compound, space group, system, lab value, method, remark, result
Zn15Sn8GeSi8P32, P-4, -, -, r²SCANh, -, magnetic moment 0.00 μB per atom
HgSe, #62, -, HgSe (F-43m): band gap 0.0 eV (zero-gap material), hybrid DFT (HSE06), -, calculated least direct gap 1.99 eV; calculated band gap with spin-orbit coupling 1.61 eV
Ca2TiO4, I4/mmm, -, -, hybrid DFT (HSE06), -, calculated band gap 3.45 eV
WSi2P4, #160, -, -, DFT (r2SCAN), -, formation energy -0.29 eV per atom
NaY11Zr3TcO24, #1, -, -, DFT (r2SCAN), -, volume 14.5 Å³ per atom
Ag2MoO5, #15, -, -, r²SCAN+U, -, density 5.83 g/cm³; energy above competing phases 77 meV/atom
K4Ba8SbAs3O4, Pm, -, -, r²SCAN+rVV10, -, calculated band gap 1.34 eV
MnFe3N, Pm-3m, -, -, DFT (r2SCAN), -, largest atomic moment 3.74 μB; magnetisation 2.41 T; size of the spin polarisation at Fermi level 70 %; lead of parallel spins over the best other order 48 meV per magnetic atom
Cu2Mg7Zn19Te27, #44, -, -, DFT (r2SCAN), -, magnetic moment 0.00 μB per atom
KNa2Te, R3m, -, -, r²SCAN+rVV10, -, density 2.31 g/cm³; energy above competing phases 192 meV/atom; cohesive energy 2.14 eV/atom; states at Fermi level 0.21 per eV per atom
Zn8Ta7O24(PO4), #6, -, -, r²SCANh, -, calculated band gap 4.89 eV
Ga4SbAs3, P3m1, (11-20) surface, -, r²SCAN+rVV10, -, ionization energy 4.92 eV
GdHf3Ti7PO24, #1, -, -, DFT (r2SCAN), the magnetic order is undecided, magnetic moment 0.19 μB per atom
FeAlCrO4, #91, -, -, r²SCAN+U, -, calculated least direct gap 2.21 eV
Fe2AlB2, #127, -, Fe2AlB2 (Cmmm): volume 9.28 Å³/atom (diffraction), DFT (r2SCAN), -, volume 8.8 Å³ per atom
Pt2InP, #115, -, -, r²SCAN+rVV10, -, density 10.40 g/cm³; cohesive energy 4.91 eV/atom; states at Fermi level 0.362 per eV per atom
Na3LiP4O12, #5, -, -, DFT (r2SCAN), -, shear modulus 27 GPa; Young's modulus 67 GPa
Mn3Nb8O16, #53, -, -, r²SCAN+U, -, formation energy -2.58 eV per atom
Gd2IrTe, P21/m, -, -, r²SCAN+rVV10, -, volume 26.3 Å³ per atom
GeSiO4, #4, -, -, hybrid DFT (HSE06), -, calculated least direct gap 6.23 eV
Sr2LuNbO6 double perovskite, -, -, -, DFT (r2SCAN), -, density 6.50 g/cm³; energy above competing phases -47 meV/atom; cohesive energy 6.54 eV/atom
NaLa12Sn2VO24, #1, -, -, hybrid DFT (HSE06), -, calculated band gap 3.19 eV
GdCu8Mg3SbSi4Te3Se12, #6, -, -, DFT (r2SCAN), the magnetic order is undecided, magnetic moment 0.22 μB per atom
Ca5Te4S, #166, -, -, r²SCAN+rVV10, -, formation energy -2.00 eV per atom
KZr2NiIr3PdAl2SbAs, R3m, -, -, DFT (r2SCAN), -, formation energy -0.85 eV per atom
Th3Ni3Sb4(110) surface, #220, -, -, DFT (r2SCAN), -, adsorption energy of whole NH3 in r2SCAN -1.19 eV
WRe2Rh3, #13, -, -, DFT (r2SCAN), -, root-mean-square Fermi velocity 5.86 10⁵ m/s
SnGeSe4, I-4, -, -, r²SCAN+rVV10, -, magnetic moment 0.00 μB per atom
CsC8Bi3, #11, -, -, r²SCAN+rVV10, -, magnetic moment 0.00 μB per atom
Pt4Cu(231) surface, #87, -, -, DFT (r2SCAN), -, work function 5.36 eV
Sr2CuPaO6, #14, -, -, DFT (r2SCAN), -, calculated least direct gap 1.14 eV
Hf6CN2, P-31m, -, -, DFT (r2SCAN), -, magnetic moment 0.00 μB per atom